First-principles data

r2SCAN+U gives AgMo2O7 [P-421m, tetragonal] an atomic volume of 18.8 A^3/atom.
DFT (r2SCAN) gives La7Al4B36 [I4/mmm, tetragonal] an atomic volume of 11.3 A^3/atom.
DFT (r2SCAN) gives Mn3P [I-4, tetragonal] an atomic volume of 13.1 A^3/atom. Experimentally, Mn3P (I-4) has a volume of 12.13 Å³/atom (diffraction).
r2SCAN+U gives MoO3 (molybdic oxide) [I23, cubic] an atomic volume of 13.4 A^3/atom. Experiment gives MoO3 (Pnma) a volume of 12.69 Å³/atom (diffraction).